Simulation summary

| Compound | Space group | Functional | Remark | Result | experiment |
|---|---|---|---|---|---|
| BaCaMn2O6 | #123 | PBE | not the ground state | ρ 5.510 g/cm3; average distance from each atom to its closest neighbor 2.085 Å; a-axis length 5.484 Å; lattice constant c 3.840 Å; ⟨dNN⟩ (Mn site, 6-fold coordination) 1.934 Å | - |
| In2AlAs3 | #156 | PBEsol | - | ρ 5.056 g/cm3; average distance from each atom to its closest neighbor 2.541 Å; a-axis length 4.210 Å; lattice constant c 10.30 Å; ⟨dNN⟩ (As site, 4-fold coordination) 2.579 Å | - |
| B2 CoFe | #221 | PBEsol | - | ρ 8.657 g/cm3; average distance from each atom to its closest neighbor 2.427 Å; a-axis length 2.803 Å; smallest separation between any cobalt atom and another atom 2.427 Å | density 8.23 g/cm³ (wairauite, calculated from X-ray cell), a = 2.85 Å (B2, 298 K) |
| Si3C | P-4m2 | PBE | - | ρ 2.674 g/cm3; average distance from each atom to its closest neighbor 2.072 Å; a-axis length 3.445 Å; lattice constant c 5.036 Å; ⟨dNN⟩ (C site, 4-fold coordination) 2.001 Å | - |
| LaBiAl2O6 | R32 | LDA | - | ρ 7.864 g/cm3; average distance from each atom to its closest neighbor 1.993 Å; a-axis length 5.314 Å; lattice constant c 12.89 Å; ⟨dNN⟩ (Bi site, 3-fold coordination) 2.390 Å | - |
| Cs2PdC2 | #164 | PBEsol | - | ρ 4.653 g/cm3; average distance from each atom to its closest neighbor 2.213 Å; a-axis length 5.580 Å; lattice constant c 5.245 Å; ⟨dNN⟩ (Cs site, 12-fold coordination) 3.627 Å | a = 5.624, c = 5.298 Å (diffraction) |
| CaHfAu10 | #191 | PBEsol | - | ρ 15.56 g/cm3; average distance from each atom to its closest neighbor 2.793 Å; a-axis length 5.361 Å; lattice constant c 9.384 Å; mean radius of the first coordination shell around the gold site 2.849 Å | - |
| lithium tetraiodoindate | #164 | PBE+D3(BJ) | - | ρ 5.422 g/cm3; average distance from each atom to its closest neighbor 2.978 Å; a-axis length 4.239 Å; lattice constant c 24.78 Å; ⟨dNN⟩ (Li site, 6-fold coordination) 2.903 Å | - |